Simulation summary

[r2SCAN] N₂Se₃Tb₄ (C2/m, monoclinic): atomic volume = 23 Å³ per atom [lab value: volume 23.02 Å³/atom (diffraction)]
[r2SCAN] Li₂NaS₄Ta (I4̄2m, tetragonal): maximum thickness-extensional electromechanical coupling k_t² = 2.9 %, e33,max = 0.29 C m⁻², largest transverse piezoelectric stress coefficient e31,f of a film clamped in plane = 0.50 C m⁻², (e31,f²/ε)_max = 3.6 GPa, hydrostatic piezoelectric strain constant = 0.0 pC/N, maximum thickness-shear electromechanical coupling coefficient k² = 12.5 %